Simulation summary

Within HSE06 hybrid DFT, the (1 0 0) facet of Hg₃Zn₂Te₅ (#119) (thickness t = 4.5 Å) is found to have a ⟨d_NN⟩ of 2.659 Å, a slab thickness between the outermost nuclei of 2.836 Å and a shortest interatomic contact of 2.580 Å. Within HSE06 hybrid DFT, the (10-10) surface of Sc3Ir2In3 (P-62m) (19.2 Å film) (remark: doubtful) is found to have a density of states N(E) averaged over approximately E_F ± 0.2 eV of 0.462 states/eV per atom. Within r2SCAN meta-GGA, the v_K[0] defect in KTO (KTaO₃) (#65) (cell size N_atoms = 30) is found to have a mean radial displacement of the defect's first coordination shell (positive outward) of -0.023 Å and a max. displacement of host atoms of 0.640 Å. The (010) surface of Pd3Cu2In (Cmmm) (6.2 Å film) was studied in r2SCAN meta-GGA, where its surface energy σ equals 1.27 J/m^2. The Al_B defect (site 2 of 2) in beta-NiB₄O₇ (1/16 substitution) was studied in DFT (PBEsol), where its cell parameter a equals 11.02 Å, its b equals 6.359 Å, its unit cell dimension c equals 5.196 Å, its ⟨d⟩ from the doped site to its 4 NNs equals 1.711 Å and its relative change in volume per atom equals 2.754 %. Within HSE06+D3, Mo4S5Se2Te (Pm) is found to have a calculated band gap of 1.47 eV. The (0 0 1) facet of magnesium orthogermanate (Mg₂GeO₄) (#70) (thickness t = 8.1 Å) was studied in DFT (PBEsol), where its electron affinity χ equals 3.84 eV. Within DFT (PBEsol), Pt5Al (P-62m) is found to have an E_form of -0.39 eV per atom. Sr₃PtGa₃Ge₂ (#189) was studied in r2SCAN meta-GGA, where its bulk modulus equals 58 GPa. The (010) surface of Cs2GeSeTe (P21/m) (4.4 Å film) was studied in DFT (PBEsol), where its ⟨d_NN⟩ equals 2.829 Å, its slab thickness between the outermost nuclei equals 3.691 Å and its shortest interatomic contact equals 2.371 Å. K substituting for Rb (4-fold site) in Rb2PdO2 (Cmc21) (1 in 12) was studied in SCAN (remark: doubtful: it includes the strain energy of another functional's geometry), where its substitutional energy equals -0.18 eV. The (1 0 1) facet of cadmium(II) oxide (CdO) (#87) (thickness t = 10.4 Å) was studied in HISS, where its calculated band gap equals 2.80 eV. In experiments on bulk CdO (Fm-3m), the band gap is 0.8 eV. The Ni_In defect in K₂NaInBr₄ (#10) (1/4 substitution) was studied in HSE06 hybrid DFT, where its calculated width of the largest electronic gap close to E_F equals 2.620 eV, its calculated energy separation between the highest filled and lowest empty states equals 2.620 eV, its total magnetic moment per cell equals 1 μ_B and its maximum local spin moment equals 0.968 μ_B. Within N12-SX, the (110) surface of NiTaO4 (I41md) (4.6 Å film) (remark: doubtful: it includes the strain energy of another functional's geometry) is found to have a surface energy σ of 0.96 J/m^2. Within HSE06 hybrid DFT, matlockite-type BaFI (#129) is found to have a calculated width of the largest electronic gap close to E_F of 4.883 eV and a calculated energy separation between the highest filled and lowest empty states of 4.883 eV. Hg3STe2 (Cm) was studied in AM05, where its cell volume per atom equals 31.8 Å^3/atom.